{"formula": "Ge1 Mg1 O3", "sg": "Pbca, no. 61", "case": "-0.75% (001) biaxial strain", "measured": "unstrained Ge1 Mg1 O3 (C2/c): volume = 10.88 Å³/atom (293 K, diffraction)", "xc": "rigid-ion Morse (force field)", "volume [Å³/atom]": 12}
{"formula": "LaMn7O12", "sg": "Im-3", "xc": "DFT-PBEsol", "volume [Å³/atom]": 10}
{"formula": "MgAg2Zn", "sg": "P4/mmm", "measured": "MgAg2Zn (Fm-3m): volume = 16.78 Å³/atom (diffraction)", "xc": "DFT-PBEsol", "volume [Å³/atom]": 16}
{"formula": "intermetallic Y2CuAl", "sg": "P4/mmm, no. 123", "xc": "DFT (LDA)", "volume [Å³/atom]": 21}
{"formula": "F6 N1 O2 Pt1", "sg": "Cmmm, no. 65", "case": "at 2 GPa", "xc": "r2SCAN+D3(BJ)", "volume [Å³/atom]": 12}
{"formula": "trigonal BaSi2", "sg": "P-3m1, no. 164", "case": "uniaxial [11-20] strain of -0.8%", "measured": "unstrained BaSi2 (P-3m1): volume = 25.20 Å³/atom (diffraction)", "xc": "DFT-PBEsol", "volume [Å³/atom]": 25}
{"formula": "N2 O2 Pt1", "sg": "R-3m, no. 166", "xc": "r2SCAN+rVV10", "volume [Å³/atom]": 13}
{"formula": "Li3MoO3Cl3", "sg": "R3", "xc": "DFT-HSE06", "volume [Å³/atom]": 15}
{"formula": "Ga6 S3 Se2 Te1", "sg": "P3m1, no. 156", "xc": "HSE06+D3", "volume [Å³/atom]": 24}
{"formula": "intermetallic Pt4Fe4Ga", "sg": "I4/mmm, no. 139", "xc": "MACE-MPA-0 (machine-learned potential)", "volume [Å³/atom]": 14}
{"formula": "α-Mg2V2O7", "measured": "volume = 11.74 Å³/atom (diffraction)", "xc": "DFT-r2SCAN", "volume [Å³/atom]": 12}
{"formula": "C10H10O4S2", "sg": "P-1, no. 2", "case": "at 2 GPa", "measured": "C10H10O4S2 (P-1) at ambient pressure: volume = 10.29 Å³/atom (296 K, diffraction)", "xc": "r2SCAN+D3(BJ)", "volume [Å³/atom]": 9}
{"formula": "zirconium boride ZrB", "sg": "Pnma, no. 62", "xc": "MS-B86bl", "volume [Å³/atom]": 14}
{"formula": "GaAl2P3", "sg": "P3m1", "case": "-0.8% uniaxial strain along [0001]", "xc": "DFT-r2SCAN", "volume [Å³/atom]": 20}
{"formula": "Ba2 Ge1 O6 Sn1", "sg": "P4/mmm, no. 123", "case": "+2.4% (001) biaxial strain", "xc": "DFT-PBEsol", "volume [Å³/atom]": 13}
{"formula": "Ag5SbS4", "sg": "C2/m", "case": "+1% uniaxial strain along [100]", "measured": "unstrained Ag5SbS4 (Cmc21): volume = 21.06 Å³/atom (diffraction)", "xc": "DFT-PBEsol", "volume [Å³/atom]": 19}
{"formula": "C5H7N11O6", "sg": "P-1, no. 2", "measured": "volume = 9.97 Å³/atom (150 K, diffraction)", "xc": "rVV10", "volume [Å³/atom]": 10}
{"formula": "Co5PtCu", "sg": "I4mm", "xc": "EAM (force field)", "volume [Å³/atom]": 12}
{"formula": "Xe", "sg": "Fm-3m, no. 225", "case": "initial space group R-3m", "xc": "r2SCAN+D3(BJ)", "remark": "doubtful: two programs disagree under rVV10", "volume [Å³/atom]": 61}
{"formula": "Ge", "sg": "P4_32_12, no. 96", "measured": "volume = 20.45 Å³/atom (diffraction)", "xc": "MACE-MPA-0 (machine-learned potential)", "volume [Å³/atom]": 22}
{"formula": "strontium nickel bromide SrNiBr6", "sg": "R-3, no. 148", "xc": "DFT-HSE06", "volume [Å³/atom]": 30}
{"formula": "Cl6 Cs1 Hg1 Sb1", "sg": "P312, no. 149", "xc": "DFT-HSE06", "volume [Å³/atom]": 37}
{"formula": "Cd3 Se1 Te5 Zn3", "sg": "P3m1, no. 156", "xc": "DFT (LDA)", "volume [Å³/atom]": 30}
{"formula": "intermetallic Hf2Mn3Fe", "sg": "R-3m, no. 166", "xc": "DFT-PBEsol", "volume [Å³/atom]": 14}